First-principles data

r²SCAN predicts that CaB₆ [#221] has a bulk modulus B0 of 155 GPa. Measurements on it find a bulk modulus of 170 GPa (powder, synchrotron XRD in a diamond anvil cell at room temperature).
r²SCAN gives Th₃MnSi₅ [#191] a bulk modulus B0 of 112 GPa.
r2SCAN+rVV10 gives BeSc₂Te₄ [#62] a bulk modulus B0 of 50 GPa.
r²SCAN gives Hf₄Tl₃C₂ [#187] a bulk modulus B0 of 120 GPa.